crystal, space group, system, theory, calculated band gap [eV], experiment
zincblende CdTe, -, strained +1.5% in shear between [001] and [110], HSE06, 1.47, unstrained CdTe (F-43m): band gap 1.44 eV
TiNiSi2, Pmn21, -, PBEsol, 0.00, -
Cu2CdSnTe4, I-42m, +1.2% biaxial strain in the (110) plane, HSE06, 0.56, -
ordered Si1.5Ge0.5C, Cm, under biaxial strain of +1.5% in the (001) plane, r2SCAN, 0.00, -
Zr2Ag2ZnF14, C2/m, -, B1WC, 1.16, -
Fe3CoSi4, R3, +3.6% biaxial strain in the (0001) plane, PBEsol+DMFT, 0.00, -
CoAl2SeO8, Cmmm, using the CoAl2TeO8 cell parameters, MS1, 0.30, -
Mg4CdHgTe6, P1, -, PBEsol, 1.42, -